Simulation summary

compound & symmetry & system & functional & remark & result & experimental value \\
\hline
C3H5NO2 & P-1, #2 & - & DD-r2SCANH & - & calculated min. direct gap 9.642 eV & - \\
ScMn2Zn4 & I4/mmm & - & PBEsol & not the ground state & net magnetization 0.74 Bohr magnetons per atom & - \\
gold (Au) & Cmcm, #63 & - & BEEF-vdW & - & DOS near E_F (about ±0.2 eV) 0.298 states/eV per atom; mean magnitude of the group velocity on the Fermi surface 13.00 10⁵ m/s; Voigt–Reuss–Hill shear modulus 20.93 GPa; Hill Young's modulus E_H 59.17 GPa; Poisson's ratio (Hill) 0.413; isotropic aggregate V_P 2.848 km/s & Au (Fm-3m): shear modulus = 27 GPa (polycrystal, pure, annealed), Poisson's ratio = 0.42 (hard drawn); Au (fcc, Fm-3m): Young's modulus = 78 GPa; Au (phase not stated): longitudinal speed of sound = 3.24 km/s (hard drawn, isotropic) \\
GaV2 & Cmcm, #63 & - & PBEsol & - & V/N 13.3 Å^3/atom & - \\
C6H4BClF3AsO2 & C2/c, #15 & - & LDA & doubtful & hole effective mass m_h* harmonically averaged over directions 8.813 m_e & - \\
Sc4Sb2PS & P4/mmm, #123 & - & PET-OMAD-S (machine-learned potential) & - & V/N 21.3 Å^3/atom & - \\
Ti2NbCr3N6 & P3m1, #156 & - & r²SCAN & - & DOS near E_F (about ±0.4 eV) 0.265 states/eV per atom; spin polarization around the Fermi energy -23.58 %; largest local magnetic moment (spin contribution) 2.361 μB & - \\
monoclinic benzene (C6H6) & - & - & HSE06+D3 & - & density ρ 1.131 g/cc; ⟨d_NN⟩ 1.083 angstrom; ∠(a, c) of the conventional cell 111.5 degrees; minimum first-shell distance around H 1.083 angstrom; longest H–neighbour distance in the first coordination sphere 1.083 angstrom & - \\
LuScCu2O2Se2 & P4mm & -4.5% uniaxial strain along [110], other dimensions held & RS-DDH & - & optical absorption threshold at 10 per micron 2.931 eV; optical reflectivity at a wavelength of 589 nm 25.31 %; n(589 nm) 3.025; optical constant k at λ = 589 nm 0.000; n(193 nm) 2.867; optical constant k at λ = 193 nm 1.545 & - \\
A15 PtCr3 & Pm-3n, #223 & - & LDA & - & V/N 12.0 Å^3/atom & volume = 13.08 Å³/atom (diffraction) \\
SnPt8 & I4/mmm, #139 & -0.8% (110) biaxial strain & r²SCAN & - & V/N 15.7 Å^3/atom & - \\
In5Rh4Fe & P4/mmm, #123 & - & MACE-MPA-0 (machine-learned potential) & - & bulk elastic modulus 131 GPa & - \\